Simulation summary

V2B2C [R-3m] by r²SCAN → total magnetic moment per atom 0.00 Bohr magnetons per atom
NbK2O3F [#107] by r²SCAN+rVV10, for one domain at 0 K → unsigned longitudinal piezoelectric modulus d in the c direction 6.2 pC/N
ZnC4O4 [#82] by r²SCAN → r2SCAN-calculated ε_inf 3.24
AgMoO6As [#61] by HSE → calculated direct band gap 2.90 eV
Ge2SbSeBr2 [#164] by HSE06+D3 → calculated direct band gap 0.38 eV, density ρ 5.25 g/cc, decomposition energy (negative if stable) 77 meV per atom
SnS2 [R-3m] by HSE → calculated E_gap 2.26 eV [measured: SnS2 (hexagonal, P-3m1): band gap = 2.22 eV (300 K)]
Cs2TeI6 [#225] by r²SCAN+rVV10 → static dielectric constant κ 8.9
CsSnTaS5 [P1] by HSE → calculated E_gap 2.38 eV
OsOF4 [#19] by r²SCAN+rVV10 → density ρ 5.89 g/cc, decomposition energy (negative if stable) 58 meV per atom, cohesive energy Ec 4.22 eV/atom
kotoite-type Mg3B2O6 by r²SCAN → static dielectric constant κ 7.1 [measured: static permittivity = 7.2 (powder, microwave dielectric measurement)]
InZnNaTe3 [#9], start: r²SCAN by GW (G0W0 from r²SCAN) → calculated E_gap 2.38 eV
CuSrSbF [#129] by r²SCAN+rVV10 → decomposition energy (negative if stable) 44 meV per atom, density of states at the Fermi level 0.22 per eV per atom
SnPbI4 [#11] by rev-vdW-DF2 → cell volume per atom 42.4 Å3/atom
Al2NaGe2 [#164] by GGA-PBEsol → ωln 10.0 meV, defect-free London length λL 64 nm, ξ_clean 475 nm, Fermi-surface variation of the superconducting energy gap Δ 42 %, twice the first moment of the Eliashberg function α²F(ω) 200 meV²
ZnAuCa [#62] by r²SCAN+rVV10, for the best-conducting or the mean polarisation (remark: above a zero of ε1 at 3.96 eV that is too damped to count) → lowest plasmon energy (best-conducting or mean polarization) 8.84 eV
MoNbLiO6 [#146] by r²SCAN → r2SCAN-calculated ε_inf 5.22